Calculations on magnesium sulphide (P4₂/mnm) with PBE yield a cell volume per atom of 24.1 Å³ per atom. When MgS (Fm-3m) is measured, the volume is 17.61 Å³/atom (diffraction).

Calculations on Be7 Co2 Si2 (P3m1) with r2SCAN yield a ΔHf of -0.17 eV/atom.

Calculations on F1 O3 S1 Tl1 (P-1) with rev-vdW-DF2 yield a D_calc of 5.11 g/cm3.

With r2SCAN, we obtain for Lu1 Ni1 (Cmcm) a D_calc of 10.54 g/cm3, a crystal binding energy relative to isolated atoms of 4.94 eV/atom and an electronic DOS g(EF) of 0.63 per eV per atom.